Calculated properties

With HSE06, we obtain for In3VO6 [R-3] a theoretical E_g^dir of 1.74 eV.
Calculations on BeIn2GeN4 [Pmn21] with HSE06 yield a theoretical E_g^dir of 2.14 eV and a theoretical SOC-corrected band gap of 2.14 eV.
Calculations on Na2Mn2S3 [C2/c] with HSE06 yield a theoretical E_g^dir of 3.50 eV.
With HSE06, we obtain for Cu4HfTe4 [R3m] a theoretical E_g^dir of 0.17 eV and a theoretical SOC-corrected band gap of 0.12 eV.
With HSE06, we obtain for Tl2GeS3 [P-1] a theoretical E_g^dir of 2.65 eV.
With HSE06, we obtain for Pb15CrS48 [Cm] a theoretical E_g^dir of 1.16 eV.
With r²SCAN, we obtain for Bi3TiNbO9 [P21] a theoretical E_g^dir of 3.07 eV. Experiment gives Bi3TiNbO9 (Cmc21) a band gap of 3.1 eV (undoped).
Calculations on RbIO4 [I41/a] with HSE06 yield a theoretical E_g^dir of 4.72 eV, a volumetric mass density of 3.86 g/cc and an energy above the convex hull of competing phases of 98 meV/atom. When it is measured, the density is 3.918 g/cm³ (289 K).
Calculations on CuAlTe2 [I-42d] with HSE06 yield a theoretical E_g^dir of 2.21 eV and a theoretical SOC-corrected band gap of 2.00 eV. Experiment gives it a band gap of 2.06 eV (chalcopyrite, 300 K) and a band gap of 2.06 eV.
Calculations on Ba3Sc2MoO9 [P-3m1] with HSE06 yield a theoretical E_g^dir of 3.26 eV.
Calculations on LaZn3As3 [Pnma] with HSE06 yield a theoretical E_g^dir of 0.58 eV.
Calculations on β-MgMoO4 [C2/m] with HSE06 yield a theoretical E_g^dir of 5.23 eV and a theoretical SOC-corrected band gap of 5.20 eV. When MgMoO4 (C2/m) is measured, the band gap is 4.97 eV (single crystal, optical absorption edge).
Calculations on cubic BaSnO3 [Pm-3m] with HSE06 yield a theoretical E_g^dir of 3.05 eV and a volumetric mass density of 7.21 g/cc. In experiments on it, the smallest direct gap is 3.5 eV (cubic perovskite, approximate) and the density is 7.23 g/cm³ (cubic perovskite, calculated from measured lattice constant).
With HSE06, we obtain for Ca5CdO6 [C2/m] a theoretical E_g^dir of 4.91 eV.
With HSE06, we obtain for TlSrCl3 [Pnma] a theoretical E_g^dir of 5.22 eV.
With r²SCAN, we obtain for Cu3PSe2S2 [Cmm2] (spin-unpolarized) a theoretical E_g^dir of 0.59 eV.
Calculations on ordered ZnSiAs0.5P1.5 [C2] with HSE06 yield a theoretical E_g^dir of 1.87 eV.
Calculations on NbV2O6 [P1] with r²SCAN+U yield a theoretical E_g^dir of 1.12 eV and a theoretical SOC-corrected band gap of 1.10 eV.
With r²SCAN+U, we obtain for Ga2VO4 [P4122] a theoretical E_g^dir of 0.41 eV and a theoretical SOC-corrected band gap of 0.41 eV.
Calculations on Sc3VO6 [R-3] with HSE06 yield a theoretical E_g^dir of 2.95 eV.
Calculations on Fe2TiSi [Fm-3m] with r²SCANh yield a theoretical E_g^dir of 1.75 eV, a volumetric mass density of 7.00 g/cc and an energy above the convex hull of competing phases of 73 meV/atom. Experiment gives Fe2TiSi (full Heusler L2_1, Fm-3m) a band gap of 0.4 eV (film, 300 K, optical absorption).
Calculations on CuCd2InS4 [Pmn21] with r²SCAN yield a theoretical E_g^dir of 0.69 eV.
Calculations on Sr3Al2As4 [C2/c] with HSE06 yield a theoretical E_g^dir of 1.80 eV and a theoretical SOC-corrected band gap of 1.77 eV.
With HSE06, we obtain for RbCuZrTe3 [P21/m] a theoretical E_g^dir of 0.55 eV.
Calculations on molybdenite (MoS2) [P63/mmc] with HSE06 yield a theoretical E_g^dir of 2.12 eV and a theoretical SOC-corrected band gap of 1.43 eV.
With HSE06, we obtain for K2LiAlP2 [Ibam] a theoretical E_g^dir of 3.05 eV.
With HSE06, we obtain for Ba2GeP2 [P21/c] a theoretical E_g^dir of 1.18 eV and a theoretical SOC-corrected band gap of 0.94 eV.
Calculations on Ruddlesden–Popper Ba3Zr2O7 with HSE06 yield a theoretical E_g^dir of 4.85 eV.
With HSE06, we obtain for InSbTe3 [R3m] a theoretical E_g^dir of 0.87 eV and a theoretical SOC-corrected band gap of 0.14 eV.
Calculations on ordered BeTe0.5S0.5 [I-42d] with r²SCANh yield a theoretical E_g^dir of 3.12 eV, a theoretical SOC-corrected band gap of 2.99 eV, a volumetric mass density of 4.08 g/cc and an energy above the convex hull of competing phases of 73 meV/atom.
Calculations on Li4Zr3S8 [P4132] with HSE06 yield a theoretical E_g^dir of 2.38 eV and a theoretical SOC-corrected band gap of 2.34 eV.
With HSE06, we obtain for alpha-GaPO4 [P3121] a theoretical E_g^dir of 6.80 eV and a theoretical SOC-corrected band gap of 6.68 eV. Experiment gives it a band gap of 7.1 eV.